Formula	Space group	System	Method	Remark	Result	measured
PrBi₂O₄I	P4/mmm	+1% strain along [100], no Poisson relaxation	SevenNet-l3i5 (machine-learned potential)	-	elastic strain energy 0.875 meV atom⁻¹; axial stress under uniaxial loading (tensile positive) 1.403 GPa	-
ilmenite TiFeO3	R-3	-1.2% biaxial strain in the (0001) plane	DFT-LDA	-	net spin moment 0.80 μB/atom	-
BiSbO₄	P2₁/c	-4.5% (001) biaxial strain	HSE06@PBE	-	computed energy gap 2.86 eV	-
ordered SnS₀.₅Se₀.₅	-	2D form	DFT (PBEsol)	-	minimum optical phonon frequency ω_min at the Γ point (imaginary modes negative) -53.81 1/cm	-
ordered PbSn₀.₇₅Ge₀.₂₅	P-43m	-	MACE-MPA-0 (machine-learned potential)	-	compression modulus 28 GPa	-
tetragonal Cu₂S	-	-	PBE0	-	computed energy gap 2.42 eV	Cu2S (P21/c): band gap = 1.2 eV (p-type)
La₂ScAlO₆	P4/mcc	-	LAK	doubtful: it includes the strain energy of another functional's geometry	ΔE vs. I4/m order 24.64 meV atom⁻¹	-
KYCr₂O₆	P-6m2	-	DFT (PBE)	-	volume 11.8 Å^3/atom	-
ordered Ga₀.₅Al₀.₅Sb	P-4m2	in the GaAlBi₂ lattice	DFT (PBE)	-	average nearest-neighbour interatomic distance 2.790 Å; mean distance between the antimony site and the 4 closest atoms 2.791 Å	-
W3MoSe6Te2	Pm	-	PET-OMat-S (machine-learned potential)	doubtful: it includes the strain energy of another functional's geometry	ΔEf -0.45 eV atom⁻¹	-
RuCo₂NiSi₈	Cmmm	-1% (001) biaxial strain	DFT-LDA	-	density of states within about 0.4 eV of the Fermi energy 0.332 states/eV per atom	-
black As	-	-	DFT-LDA	-	volume 21.2 Å^3/atom	volume = 22.13 Å³/atom (diffraction)
ordered Mg₀.₂₅Cd₀.₇₅O	P3m1	+0.5% [0001] uniaxial strain	AM05	-	volume 15.4 Å^3/atom	-
LiO₄I	-	2D form	PBE+D3(BJ)	-	VBM depth below vacuum 8.47 eV	-
ZrTiO4	I-4m2	-1% biaxial strain in the (001) plane	PBEsol+D3(BJ)-ATM	-	volume 12.5 Å^3/atom	-
ordered W₀.₇₅Mo₀.₂₅S₂	Pmm2	-0.5% (010) biaxial strain	GFN1-xTB (tight binding)	doubtful	electron effective mass 0.93 m_0	-
ScTlS₂	P6₃/mmc	-	HSE06 hybrid DFT	-	computed energy gap 1.45 eV	band gap = 1.51 eV (optical)
AgNi	P4/mmm	+1.2% [001] uniaxial strain	CHGNet 0.3.0 (machine-learned potential)	-	elastic strain energy 0.639 meV atom⁻¹; axial stress under uniaxial loading (tensile positive) 1.286 GPa	-
MgCd2Se3	P21	-	r2SCAN meta-GGA	-	volume 28.0 Å^3/atom	-
rock-salt AgF	Fm-3m	-	DFT (PBEsol)	doubtful	density of states within about 0.2 eV of the Fermi energy 0.187 states/eV per atom	-
Sc₅InN₆	C2/m	-	DFT (PBE)	-	hole conductivity effective mass (directional harmonic mean) 0.511 m_0	-
ordered NiGe₀.₅Si₀.₅	Pmn2₁	-	WC	doubtful: it includes the strain energy of another functional's geometry	ΔEf -0.45 eV atom⁻¹	-
PbO	-	sheet, +2% biaxial strain in its plane	DFT (PBE)	-	EA 2.16 eV	-
Ti₅SiN₈	I-4	-	AM05	-	electron effective mass 1.27 m_0	-